Computed values

r2SCAN run on ordered ZnS0.6Se0.4 (space group No. 160), ε_[0001] = -1.5%, uniaxial finished: orientationally averaged effective hole mass (harmonic average) = 0.422 m₀, E(ε) − E(0) = 1.838 meV/atom, axial stress under uniaxial loading (tensile positive) = -1.786 GPa
M08-SO run on C8H4N2S2 (space group No. 14), under 6 GPa pressure finished: calculated bandgap energy = 5.7 eV
PET-OMat-S (machine-learned potential) run on Cu2MnGeSe4 (space group No. 121) finished: incompressibility = 58 GPa
GAM run on Mg2TiO4 (space group No. 74) finished: volume = 11 Å³ per atom
vdW-DF-cx run on Tl2CuCl2Br2 (space group No. 139), -1% (110) biaxial strain finished: calculated bandgap energy = 0.0 eV
PBEsol run on Pt5Cu (space group No. 65) finished: R at 589 nm = 72.42 %, n at 589 nm = 2.048, k at 589 nm = 4.518, n at 193 nm = 1.428, k at 193 nm = 1.271
revTPSS run on Pb3SnTi2O9 (space group No. 6) (remark: doubtful) finished: effective mass of electrons = 3.15 m₀
PBEsol run on C13H11Br2N2Sb (space group No. 8) (remark: doubtful: two programs disagree under PBEsol) finished: volume = 13 Å³ per atom; vs lab value: volume = 12.23 Å³/atom (120 K, diffraction)
r²SCANh+SOC run on Al2B4As3PSb2 (space group No. 8), ε_[010] = -1.5%, uniaxial finished: calculated direct band gap = 1.185 eV
PBEsol run on Ni2AgSn4 (space group No. 166) finished: density of states within about 0.2 eV of the Fermi energy = 0.360 states/eV per atom
HSE06 run on MgNi2O3 (space group No. 71) (remark: not the ground state) finished: volume = 9 Å³ per atom
LAK run on Sr2FeTaO6 (space group No. 123), +3% (001) biaxial strain finished: maximum local spin moment = 4.198 μ_B
LDA run on CaLi4P2 (space group No. 65) finished: volume = 17 Å³ per atom
LDA run on CaGaSbS (space group No. 160) finished: effective mass of electrons = 0.05 m₀
MACE-MPA-0 (machine-learned potential) run on Ge2Si5C5Sn2 (space group No. 160) finished: formation energy per atom = 0.4 eV/atom
HSE06+D3(BJ) run on Mo3VSe8 (space group No. 187) (remark: doubtful: it includes the strain energy of another functional's geometry) finished: formation energy per atom = -0.8 eV/atom